First-principles data

Ba<sub>3</sub>As<sub>2</sub>Sb [P-62m] by optB88-vdW -> volume 38.6 Å³/atom
ordered Sn<sub>0.5</sub>Ge<sub>0.5</sub>Se<sub>2</sub> [C2] by r2SCANh -> volume 30.2 Å³/atom
Nb<sub>2</sub>Se<sub>5</sub> [Fdd2] by PBEsol (remark: doubtful) -> volume 29.1 Å³/atom
Na<sub>2</sub>LiTaS<sub>4</sub> [P-42m], -1% uniaxial deformation along [100] by PET-OMat-S+D3(BJ) (machine-learned potential) -> volume 33.7 Å³/atom
BeO [P6<sub>3</sub>/m], P = 3 GPa by PBEsol -> volume 8.0 Å³/atom; vs expt.: BeO (P63mc) at ambient pressure: volume = 6.90 Å³/atom (diffraction)
Ti<sub>6</sub>C<sub>5</sub> [C2/m] by N12 -> volume 10.6 Å³/atom
GaSiSb [P-3m1] by HSE06 -> volume 25.8 Å³/atom
ordered Sn<sub>0.25</sub>Si<sub>0.5</sub>Ge<sub>0.25</sub> [Imm2] by PBEsol -> volume 23.8 Å³/atom